HfGeO4 (hafnium germanate) in I4_1/amd was studied in mBJ, where its computed VBM–CBM gap equals 6.28 eV.
Ir5Ru3 in P4/mmm was studied in r²SCAN, where its computed VBM–CBM gap equals 0.00 eV.
Hg2Zn3STe4 in R3m (on the lattice of Cd2Zn3STe4) was studied in HISS, where its computed VBM–CBM gap equals 0.80 eV.
CuAgSn in R-3m was studied in HSE03, where its computed VBM–CBM gap equals 0.00 eV.
Hf3Se2 in I4/mmm was studied in HSE06+D3(BJ), where its computed VBM–CBM gap equals 0.00 eV.
AgCuZnSiTe4 in I-4 was studied in LDA, where its computed VBM–CBM gap equals 0.48 eV.
Within HSE, wurtzite gallium phosphide ((10-10) plane strained biaxially by +2.4%) is found to have a computed VBM–CBM gap of 1.88 eV. As measured, GaP (wurtzite, P63mc) has a band gap of 2.13 eV (nanostructure, 4 K).
AuSH in P-1 was studied in HSE06+D3(BJ), where its computed VBM–CBM gap equals 0.99 eV.
Within AM05, HfTa2Ru3 in P4/mmm (at the lattice parameters of HfZr2Ru3) is found to have a computed VBM–CBM gap of 0.00 eV.
Within HSE, BaGa2Si2 in P-3m1 is found to have a computed VBM–CBM gap of 0.00 eV.
Na4SSe in R-3m was studied in RS-DDH, where its computed VBM–CBM gap equals 3.90 eV.
Within HSE, InAl4P3As2 in R3m is found to have a computed VBM–CBM gap of 1.86 eV.
xenotime yttrium phosphate in I4_1/amd was studied in HSE, where its computed VBM–CBM gap equals 7.85 eV. Experimentally, it has an optical gap of 8.55 eV (powder, 7 K, exciton peak in VUV luminescence excitation spectrum).
Hf2NbRh6Zn3 in Immm (-1.5% uniaxial strain along [010]) was studied in r²SCAN, where its computed VBM–CBM gap equals 0.00 eV.
Ti2V3Cr in R-3m was studied in HSE, where its computed VBM–CBM gap equals 0.00 eV.
Within B3PW91, Al3PSb2 in I-4m2 (-4.5% biaxial strain parallel to (001), zero out-of-plane strain) is found to have a computed VBM–CBM gap of 1.70 eV.